Hg$_2$STe [P6$_3$mc, #186], neutral Hg vacancy (next to 1 S and 3 Te), calculated in a cell of 32 atoms by r²SCAN -> average outward movement of the atoms coordinating the defect site -0.299 Å, largest displacement of a host atom 0.337 Å
Fe [Im-3m, #229], (110)-oriented surface, t$_{film}$ = 13.6 Å by PBEsol -> computed bandgap energy 0.00 eV; vs expt.: bulk Fe (Im-3m): band gap 0 eV (a metal, no gap)
MnS2 [Pa-3], (001) surface, 5.5 Å film by LDA -> magnetic moment 0.99 μB/atom
rhombohedral Li2CdSiGe2 [R3m, #160], Zn substituting for Li (site 2 of 2), 1 in 8 by PBEsol -> DOS near E$_F$ (about ±0.4 eV) 0.236 states/eV per atom
Ge2Sc2SeTe4 [Cm], Pb substituting for Sc (next to 2 Se and 4 Te), 1 in 8 by r²SCAN -> ΔE$_{sub}$ 2.72 eV
chalcopyrite CuInSe2 [I-42d], (110) surface, 8.2 Å film by PBE+D3(BJ) -> IP 4.99 eV; vs expt.: CuInSe2 (I-42d): ionisation energy 5.65 eV (single crystal, (011) face, photoelectron spectroscopy)
YIn2Cu3O6 [C2/m], (010) surface, 5.1 Å film by PBE -> IP 4.78 eV
Y$_2$CoAgBi$_2$ [R3m, #160], (11-20)-oriented surface, t$_{film}$ = 4.6 Å by PBE -> IP 3.54 eV